Calculated properties

Compound & Space group & System & Method & Remark & Result & lab value \\
\hline
ordered Zn$_{0.5}$Cd$_{0.5}$Te & P$\bar{4}$m2 & - & PBEsol & - & elastic Debye temperature 187.3 K & - \\
CH4N2O & P21212 & at 0.5 GPa & rVV10 & - & volume 8 Å³ per atom & - \\
Ag$_3$Pt & Pm$\bar{3}$m & - & EAM (force field) & - & volume 16 Å³ per atom & - \\
AlIn$_2$N$_3$ & P3m1 & uniaxial strain ε = +1.5% along [0001] & r2SCAN & - & lattice constant a 3.376 Å; lattice constant c 16.95 Å; density 5.927 g/cm³; mean distance to the nearest neighbour 2.023 Å; shortest distance from N to its first shell of neighbours 1.872 Å; longest distance from N to its first shell of neighbours 2.207 Å & - \\
MgRhSc$_2$ & P4/mmm & - & MACE-MPA-0 (machine-learned potential) & - & elastic constant C44 37.12 GPa; Poisson's ratio (Hill average) 0.334; longitudinal speed of sound in a polycrystal 4.647 km/s; transverse speed of sound in a polycrystal 2.323 km/s; elastic Debye temperature 285.7 K & - \\
CrV3 & P4/nmm & - & PBEsol & - & lowest optical phonon at the zone centre (negative if imaginary) 61.23 cm⁻¹ & - \\
BiC$_2$Pb$_3$Y$_8$ & Amm2 & (001)-plane biaxial strain: -0.8% & PBEsol & - & density of states within about 0.4 eV of the Fermi level 0.470 states/eV per atom; energy relative to the unstrained cell 1.782 meV/atom; mean in-plane stress, positive in tension -1.383 GPa & - \\
Au$_3$La$_2$Ni$_2$ & C2/m & - & TASK & - & density of states within about 0.2 eV of the Fermi level 0.432 states/eV per atom & - \\
AlMn$_3$V$_2$ & Cmmm & - & rVV10 & doubtful: it includes the strain energy of another functional's geometry & formation energy -0.2 eV per atom & - \\
CoMo$_7$ & R$\bar{3}$m & - & LDA & not the ground state & magnetic moment 0.2 μB per atom & - \\
CrSi (chromium monosilicide) & P2$_1$/c & uniaxial strain ε = -2% along [100] & MACE-MPA-0 (machine-learned potential) & - & volume 12 Å³ per atom & unstrained CrSi (P213): volume = 12.33 Å³/atom (diffraction) \\
C$_6$Nb$_2$Si$_3$W & P3m1 & uniaxial strain ε = -2% along [1$\bar{1}$00] & r2SCAN & - & volume 12 Å³ per atom & - \\
Co3Ni & I4/mmm & - & MEAM (force field) & without LO-TO splitting & highest zone-center phonon 290 cm⁻¹ & - \\
AsC$_2$CdHf$_4$ & P$\bar{6}$m2 & - & PBEsol & doubtful: two programs disagree under PBEsol & extinction coefficient at 589 nm 2.558 & - \\
tetragonal GaAsS₄ & I4̄ & - & HSE06 & - & computed smallest direct gap 3.340 eV; shear modulus (Hill average) 14.47 GPa; Young's modulus (Hill average) 35.17 GPa; elastic constant C11 38.26 GPa; elastic constant C12 0.19 GPa; elastic constant C13 20.34 GPa & - \\
Fe$_4$Ni$_3$Pt & C2 & uniaxial strain ε = +1.5% along [100] & PBEsol & - & lattice constant a 5.144 Å; lattice constant b 10.15 Å; lattice constant c 4.362 Å; density 10.66 g/cm³; mean distance to the nearest neighbour 2.461 Å; shortest distance from Pt to its first shell of neighbours 2.543 Å & - \\